Calculated properties

At the MACE-MPA-0 (machine-learned potential) level, CoAg (space group Pm3̄m) shows an elastic constant C11 of 102.7 GPa, an elastic constant C12 of 130.5 GPa and an elastic constant C44 of 98.53 GPa.
According to SevenNet-0 (machine-learned potential), Fe₂Co₂PtNi (space group P4mm) has an elastic constant C11 of 162.0 GPa, an elastic constant C12 of 173.9 GPa, an elastic constant C13 of 168.2 GPa, an elastic constant C33 of 203.2 GPa and an elastic constant C44 of 87.47 GPa.
At the MACE-MPA-0 (machine-learned potential) level, LAO (space group P3m1) (remark: doubtful: the cell is unstable against strain in DFT) shows an elastic constant C11 of 146.2 GPa, an elastic constant C12 of 106.6 GPa, an elastic constant C13 of 28.78 GPa, an elastic constant C33 of 24.31 GPa and an elastic constant C44 of 31.84 GPa.
According to DFT-PBE, YTi₂NbO₈ (space group I4̄) has an elastic constant C11 of 314.2 GPa, an elastic constant C12 of 167.0 GPa, an elastic constant C13 of 108.6 GPa, an elastic constant C33 of 211.8 GPa and an elastic constant C44 of -34.31 GPa.
According to PET-OMAD-S (machine-learned potential), MoRe (space group P3m1) has an elastic constant C11 of 325.0 GPa, an elastic constant C12 of 328.8 GPa, an elastic constant C13 of 226.2 GPa, an elastic constant C33 of 383.7 GPa and an elastic constant C44 of -86.34 GPa.
According to DFT (r2SCAN), BeSc₂P₂Te (space group P6̄m2) (remark: doubtful: the cell is unstable against strain in DFT) has an elastic constant C11 of 92.94 GPa, an elastic constant C12 of 40.74 GPa, an elastic constant C13 of 46.15 GPa, an elastic constant C33 of 140.2 GPa and an elastic constant C44 of -10.64 GPa.
At the PET-OMat-S (machine-learned potential) level, CoCuAl3 (space group I4mm) shows an elastic constant C11 of 173.8 GPa, an elastic constant C12 of 80.73 GPa, an elastic constant C13 of 100.5 GPa, an elastic constant C33 of 125.0 GPa and an elastic constant C44 of -19.32 GPa.
According to PET-OMat-S (machine-learned potential), Cu₂Br₃ (space group R3̄c) has an elastic constant C11 of 39.08 GPa, an elastic constant C12 of 74.55 GPa, an elastic constant C13 of 33.93 GPa, an elastic constant C33 of 80.93 GPa and an elastic constant C44 of -11.96 GPa.
According to DFT (LDA), niobium metal (space group Fm3̄m) (remark: doubtful: the cell is unstable against strain in DFT) has an elastic constant C11 of -31.23 GPa, an elastic constant C12 of 291.7 GPa and an elastic constant C44 of -76.24 GPa.
According to PET-OMat-S (machine-learned potential), CaAl2Si2 (space group P4mm) has an elastic constant C11 of 81.05 GPa, an elastic constant C12 of 28.42 GPa, an elastic constant C13 of 29.13 GPa, an elastic constant C33 of 70.88 GPa and an elastic constant C44 of -11.00 GPa.
At the DFT-PBE level, Lu₃CuS₃Te₂ (space group P6̄2m) shows an elastic constant C11 of 57.23 GPa, an elastic constant C12 of 45.83 GPa, an elastic constant C13 of 24.04 GPa, an elastic constant C33 of 51.66 GPa and an elastic constant C44 of -0.49 GPa.
At the PET-MAD-S 1.6 (machine-learned potential) level, B1-molybdenum mononitride (space group Fm3̄m) (remark: doubtful: the cell is unstable against strain in DFT) shows an elastic constant C11 of 516.9 GPa, an elastic constant C12 of 154.9 GPa and an elastic constant C44 of -52.50 GPa.
In experiments on Cu2O (Pn-3m), the C11 is 121 GPa, the C12 is 105 GPa (cuprite, simple cubic, quoted earlier experiment) and the C44 is 13.6 GPa (cuprite, 293 K). According to SevenNet-0 (machine-learned potential), cuprite copper(I) oxide has an elastic constant C11 of 107.9 GPa, an elastic constant C12 of 105.8 GPa and an elastic constant C44 of -8.14 GPa.
Experiment gives Hg (R-3m) a C11 of 36 GPa (rhombohedral, single crystal, 83 K, adiabatic), a C12 of 28.9 GPa (rhombohedral, single crystal, 83 K), a C13 of 30.3 GPa (rhombohedral, single crystal, 83 K), a C33 of 50.5 GPa (rhombohedral, single crystal, 83 K, adiabatic) and a C44 of 12.9 GPa (rhombohedral, single crystal, 83 K). At the SevenNet-l3i5 (machine-learned potential) level, alpha-Hg (space group R-3m) (remark: doubtful: the cell is unstable against strain in DFT) shows an elastic constant C11 of 6.45 GPa, an elastic constant C12 of 3.09 GPa, an elastic constant C13 of 2.11 GPa, an elastic constant C33 of 7.47 GPa and an elastic constant C44 of 0.72 GPa.
At the MACE-MPA-0 (machine-learned potential) level, MgSc2PbO6 (space group P-6m2) shows an elastic constant C11 of 168.8 GPa, an elastic constant C12 of 187.8 GPa, an elastic constant C13 of 93.66 GPa, an elastic constant C33 of 198.0 GPa and an elastic constant C44 of 49.45 GPa.
According to PET-OMat-S (machine-learned potential), HfZrFeAl (space group F-43m) has an elastic constant C11 of 116.4 GPa, an elastic constant C12 of 121.5 GPa and an elastic constant C44 of -10.50 GPa.